With PBE, we obtain for palladium in Fm-3m an electronic density of states near the Fermi level (within about 0.2 eV) of 2.241 states/eV per atom, a mean Fermi velocity ⟨vF⟩ of 2.782 10⁵ m/s, a VRH shear modulus G of 46.71 GPa, a Young's modulus (Voigt–Reuss–Hill average) of 128.4 GPa, an elastic stiffness constant C11 of 206.1 GPa and an elastic stiffness constant C12 of 153.2 GPa. Experiment gives it a shear modulus of 43 GPa (polycrystal, coarse-grained, fully dense), a Young's modulus of 123 GPa (fcc), a C11 of 221 GPa (fcc, single crystal) and a C12 of 176.1 GPa (0 K, low-temperature limit).
Calculations on TiV in P-6m2 with WC yield an electronic density of states near the Fermi level (within about 0.2 eV) of 1.820 states/eV per atom and a mean Fermi velocity ⟨vF⟩ of 2.387 10⁵ m/s.